{"compound": "YAB (YAl₃B₄O₁₂)", "space_group": "R32, No. 155", "system": "at 12 GPa", "method": "HSE06", "atomic volume [Å3/atom]": 8.5, "experimental value": "YAl3B4O12 (R32) at ambient pressure: volume = 9.03 Å³/atom (diffraction)"}
{"compound": "Ti5In2N3", "space_group": "R-3m", "method": "r²SCAN", "atomic volume [Å3/atom]": 13.4}
{"compound": "Nb1 O6 Ta1 V1", "space_group": "Cm, No. 8", "system": "spin-parallel state", "method": "PBEsol", "atomic volume [Å3/atom]": 12.1}
{"compound": "C6H8N2O2", "space_group": "P21/c", "method": "HSE06+D3(BJ)", "atomic volume [Å3/atom]": 8.7, "experimental value": "volume = 8.64 Å³/atom (173 K, diffraction)"}
{"compound": "B4 Co3 Fe1", "space_group": "Pmm2, No. 25", "method": "MACE-MPA-0 (machine-learned potential)", "atomic volume [Å3/atom]": 7.8}
{"compound": "Al6 Fe1 Zn2", "space_group": "P6̄2m, No. 189", "system": "biaxially strained by -0.5% in the (0001) plane", "method": "PBEsol", "atomic volume [Å3/atom]": 14.6}
{"compound": "CaAuGa6", "space_group": "P4/mmm", "system": "at 20 GPa", "method": "rVV10", "atomic volume [Å3/atom]": 16.7}
{"compound": "C₁₂H₆Te₆", "space_group": "C2/c, No. 15", "method": "HSE06+D3(BJ)", "atomic volume [Å3/atom]": 16.9}
{"compound": "Rb4ZnCdSiSn", "space_group": "Cm", "method": "PBEsol", "atomic volume [Å3/atom]": 36.6}
{"compound": "C1 Ge5 Si10", "space_group": "P3m1, No. 156", "system": "biaxially strained by -1% in the (0001) plane", "method": "PBEsol", "atomic volume [Å3/atom]": 19.4}
{"compound": "Ba2PtNi3", "space_group": "R-3m", "system": "+1% uniaxial strain along [0001]", "method": "r²SCAN", "atomic volume [Å3/atom]": 18.8}
{"compound": "Fe1 Mn1 Pd1 Rh1", "space_group": "I4̄m2, No. 119", "system": "at 3 GPa", "method": "PBEsol", "atomic volume [Å3/atom]": 13.0}
{"compound": "Co1 Mn2 Sc3", "space_group": "P4/mmm, No. 123", "method": "PBEsol", "atomic volume [Å3/atom]": 15.6}
{"compound": "Hg4 Se2 Sn1 Te3", "space_group": "R3m, No. 160", "method": "PET-OMAD-S (machine-learned potential)", "atomic volume [Å3/atom]": 25.9}
{"compound": "chalcopyrite ZnSnP₂", "space_group": "I4̄2d, No. 122", "system": "biaxially strained by +1% in the (001) plane", "method": "PBEsol", "atomic volume [Å3/atom]": 22.5}
{"compound": "AuAl", "space_group": "Cmcm", "method": "SG4", "atomic volume [Å3/atom]": 16.5}